Computed values

beta-brass (CuZn) (space group Pm-3m) | DFT-PBEsol | formation enthalpy: -0.10 eV per atom; vs experiment: formation enthalpy = -23.45 kJ/mol, or -0.1215 eV/atom (β′, 298 K)
TaNbN2 (space group Cm), at 6 GPa | MACE-MPA-0 (machine-learned potential) | mean atomic volume: 12.4 Å^3/atom
GeS2 (space group P21/c) | r2SCANh | calculated smallest direct gap: 3.732 eV
Cs2TlCl5 (space group I4mm), -0.75% uniaxial strain along [110] | DFT-PBEsol | mean atomic volume: 35.5 Å^3/atom; vs experiment: unstrained Cs2TlCl5 (Pnma): volume = 32.49 Å³/atom (diffraction)
ordered Sb3Te0.5Se1.5 (space group Pm, monoclinic), +3.6% biaxial strain in the (100) plane | DFT-PBEsol | mean atomic volume: 29.5 Å^3/atom
rutile MgF2 (space group P42/mnm), +1% biaxial strain in the (110) plane | DFT-PBEsol (remark: without LO-TO splitting) | highest Γ-point phonon frequency: 491 cm⁻¹; vs experiment: unstrained MgF2 (P42/mnm): highest zone-centre phonon = 515 cm⁻¹ (polarized Raman scattering at room temperature)
Pb4SnSe3Te2 (space group R3m) | DFT (LDA) (remark: doubtful: the gap is so narrow that the bands may be inverted) | harmonic average of the effective mass of holes over crystal directions: 0.097 mₑ
Ru6CoAl (space group Pm-3) | DFT-r2SCAN | theoretical density: 10.49 g/cm³ | ⟨d_NN⟩: 2.451 angstrom | cell length a: 4.785 angstrom | average of the 12 shortest interatomic distances from the Al site: 2.679 angstrom
C16H11N3 (space group P-1, triclinic), at 2 GPa | DFT-r2SCAN | harmonic average of the effective mass of holes over crystal directions: 1.809 mₑ
ordered ZnS0.25Te0.75 (space group P-43m, cubic) | DFT-HSE06 (remark: doubtful: the k-points may have missed a band edge, or a crossing of bands) | calculated band gap: 2.02 eV
Mg4RhPd2Ag (space group R-3m, rhombohedral) | SevenNet-0 (machine-learned potential) (remark: without LO-TO splitting) | highest Γ-point phonon frequency: 248 cm⁻¹
Ti4PdPtNi2Si4 (space group Pm), on the lattice of Hf4PdPtNi2Si4 | DFT-r2SCAN | harmonic average of the effective mass of holes over crystal directions: 1.079 mₑ
Cs2SnH5F (space group I4mm) | DFT-r2SCAN | theoretical density: 3.738 g/cm³ | ⟨d_NN⟩: 2.159 angstrom | cell length a: 6.215 angstrom | c-axis length: 9.399 angstrom | average of the 12 shortest interatomic distances from the Cs site: 3.201 angstrom
Cd2Hg5S7 (space group R3m) | Stillinger-Weber (force field) | Hill-averaged shear modulus G_H: 28.59 GPa | isotropic Young's modulus in the Voigt–Reuss–Hill (VRH) scheme: 74.99 GPa | C11: 106.6 GPa | C12: 47.98 GPa | C13: 43.99 GPa | C33: 112.1 GPa
beta-Zr (space group Im-3m) | LDA+SOC | D(E) averaged from about 0.2 eV below to about 0.2 eV above E_F: 1.812 states/eV per atom | average Fermi velocity: 4.058 10⁵ m/s
NaCa2AlSe4 (space group I-42m, tetragonal) | DFT-PBEsol (remark: doubtful: the cell is unstable against strain in DFT) | C11: 67.97 GPa | C12: 24.77 GPa | C13: 20.44 GPa | C33: 15.70 GPa | C44: 4.90 GPa
Sc2Pt9Ga (space group P4/mmm) | DFT-HSE06 (remark: without LO-TO splitting) | highest Γ-point phonon frequency: 257 cm⁻¹
Nb4Cu3Rh (space group Pmmm, orthorhombic) | DFT-r2SCAN | D(E) averaged from about 0.2 eV below to about 0.2 eV above E_F: 0.750 states/eV per atom
PbGeSi4N8 (space group I-4), +1.5% shear strain between [100] and [001] | DFT-r2SCAN (remark: doubtful) | harmonic average of the effective mass of holes over crystal directions: 1.456 mₑ
SiI3At (space group Pmn2_1, orthorhombic) | DSH | calculated smallest direct gap: 4.495 eV
HfZrCu2Ga2 (space group P-6m2), P-6m2 order with 25% unlike pairs | DFT-PBEsol | mean atomic volume: 15.9 Å^3/atom
SrB2MnO6 (space group R-3), spins parallel | DFT-HSE06 | magnetic moment: 0.30 μB/atom
copper aluminium ditelluride (space group I-42d, tetragonal), -3% biaxial strain in the (001) plane | PET-OMAD-S (machine-learned potential) | energy relative to the unstrained structure: 9.750 meV per atom | average in-plane stress (tensile positive): -2.072 GPa
barium iron tantalate (space group Fm-3m, cubic), spins parallel | DFT-HSE06 | maximum local spin moment: 4.237 μB
MgCd2Sn2S5 (space group R-3m, rhombohedral) | SevenNet-l3i5 (machine-learned potential) | mean atomic volume: 21.9 Å^3/atom
Rh3Al (space group Pmmn, orthorhombic), on the lattice of Cu3Al | DFT-r2SCAN | ⟨d_NN⟩: 2.549 angstrom | average of the 12 shortest interatomic distances from the Rh site: 2.575 angstrom
OsTe2Br12 (space group C2/m, monoclinic) | rVV10 | mean atomic volume: 32.6 Å^3/atom
baddeleyite-type titanium(IV) oxide, +3% uniaxial strain along [010] | mBEEF | harmonic average of the effective mass of holes over crystal directions: 1.061 mₑ; vs experiment: unstrained TiO2 (anatase, I41/amd): hole mass = 0.8 m_e
LiAgIn2Se4 (space group I-4) | HISS | calculated smallest direct gap: 2.258 eV | harmonic average of the effective mass of holes over crystal directions: 0.551 mₑ | Hill-averaged shear modulus G_H: 16.12 GPa | isotropic Young's modulus in the Voigt–Reuss–Hill (VRH) scheme: 42.91 GPa | C11: 54.30 GPa | C12: 34.03 GPa
CsTlF2 (space group Amm2, orthorhombic) | DFT-r2SCAN (remark: doubtful) | harmonic average of the effective mass of holes over crystal directions: 0.891 mₑ
ordered In0.625Ga0.125Al0.25Sb (space group Cm, monoclinic), +3% biaxial strain in the (001) plane, other dimensions held | DFT-PBEsol | D(E) averaged from about 0.4 eV below to about 0.4 eV above E_F: 0.412 states/eV per atom | average in-plane stress (tensile positive): 2.651 GPa
HfFe4Al (space group F-43m, cubic), spins tetrahedral | vdW-DF2 | D(E) averaged from about 0.2 eV below to about 0.2 eV above E_F: 1.427 states/eV per atom | maximum local spin moment: 0.859 μB | energy relative to the FM-initialized state: 113.8 meV per Fe atom